Computed values

When HfZr2SiO8 in Cmm2 is calculated with MACE-MPA-0 (machine-learned potential), the volume is 11.7 Å³/atom.
We ran rVV10 on cubic LiTl in Fd$\bar{3}$m and found that its volume is 23.4 Å³/atom. When LiTl (Pm-3m) is measured, the volume is 20.32 Å³/atom (diffraction).
When rhombohedral InTaO$_2$ in R$\bar{3}$m (at p = 5 GPa) is calculated with GGA-PBEsol, the volume is 13.5 Å³/atom.
When B1 PbS (at p = 8 GPa) is calculated with SCAN, the volume is 23.6 Å³/atom. Experimentally, PbS (Fm-3m) at ambient pressure has a volume of 25.86 Å³/atom (120 K, diffraction).
When rhombohedral La$_2$LuAlO$_6$ in R$\bar{3}$ is calculated with GGA-PBE, the volume is 12.9 Å³/atom.
We ran r²SCAN on AuAg4 in Ccce and found that its volume is 19.4 Å³/atom.
When Ti in Fm-3m is calculated with GGA-PBE, the volume is 17.3 Å³/atom. As measured, Ti (P63/mmc) has a volume of 17.66 Å³/atom (diffraction).
When rhombohedral Co$_3$PdGeSi$_3$ in R3 is calculated with MACE-MPA-0 (machine-learned potential), the volume is 11.9 Å³/atom.
When ZnO in P42/mnm is calculated with MACE-MPA-0+D3(BJ) (machine-learned potential), the volume is 12.7 Å³/atom. In experiments on ZnO (P63mc), the volume is 11.90 Å³/atom (298 K, diffraction).
When hexagonal Li$_6$MnO$_4$ in P6$_3$mc is calculated with GGA-PBEsol, the volume is 9.3 Å³/atom.
We ran PET-OMat-S (machine-learned potential) on rhombohedral MgCoO$_2$ in R3m (remark: not the ground state) and found that its volume is 12.3 Å³/atom.
We ran GGA-PBEsol on Cu2ZnZrS4 in I-42m and found that its volume is 19.4 Å³/atom.
When hexagonal Co$_3$NiCu$_3$Zn in P$\bar{6}$m2 (at p = 2 GPa) is calculated with GGA-PBEsol, the volume is 11.0 Å³/atom.
When kyanite (Al2SiO5) in P-1 (-1.5% uniaxial strain along [001]) is calculated with GGA-PBEsol, the volume is 9.2 Å³/atom. Measurements on unstrained Al2SiO5 (P-1) find a volume of 9.17 Å³/atom (diffraction).
When Ba2ZrTiO6 in P4mm is calculated with GGA-PBE, the volume is 14.3 Å³/atom.
When tetragonal MoCoNiSi$_6$ in I4mm (at p = 6 GPa) is calculated with GGA-PBEsol, the volume is 13.2 Å³/atom.